Formula; Symmetry; System; Theory; Remark; Result; experimental value
TiF2Br2; Cmmm; -; PBE+D3(BJ); -; "lattice parameter a 3.906 Å; cell length b 16.15 Å; cell parameter along the c axis 3.902 Å; density 3.314 g cm⁻³; mean nearest-neighbour distance 2.132 Å; average nearest-neighbor distance for bromine atoms 2.403 Å"; -
tellurium disulfide; C2; -; PBE+D3(BJ); -; mean Te–neighbor distance (2 nearest neighbors) 2.523 Å; -
Ga4Al2N5P; P3m1; neutral Ga vacancy (site 4 of 4), 36-atom cell, from the pure elements; PBE; -; formation energy E_f 5.18 eV; -
orthorhombic magnesium germanium nitride(100); Pna2₁; 5.5 Å thick film; PBE; -; calculated minimum vertical band gap 1.609 eV; MgGeN2 (Pna21): band gap = 4.28 eV (film, optical transmittance)
siderite (iron(II) carbonate); R-3c; -; r²SCAN; -; total magnetic moment per atom 0.80 μ_B/atom; -
SnTiS₄; P2/m; point defect Hf_Ti, site fraction 1/4; optB88-vdW; doubtful: it includes the strain energy of another functional's geometry; substitution energy -0.92 eV; -
Zr₂HfN₃(10-10); P-3m1; 11.1 Å thick film; optB88-vdW; -; work function φ 4.03 eV; -
WMo3S2Se6; Cm; neutral Mo vacancy (site 1 of 3), 24-atom cell, from the pure elements; r2SCAN+D3(BJ); -; formation energy E_f 5.61 eV; -
SnRh₂(010); Pnma; 4.2 Å thick film; revPBE; -; work function φ 4.32 eV; -
GaTiCl₆; -; sheet; PBEsol; -; electron affinity 5.22 eV; -
Ni₂GeSi; Pmm2; -; MACE-MPA-0 (machine-learned potential); -; bulk modulus 157 GPa; -
SiSn(001); Pmma; H-passivated thin film, t = 6.0 Å; PBE; -; VBM depth below vacuum 4.93 eV; -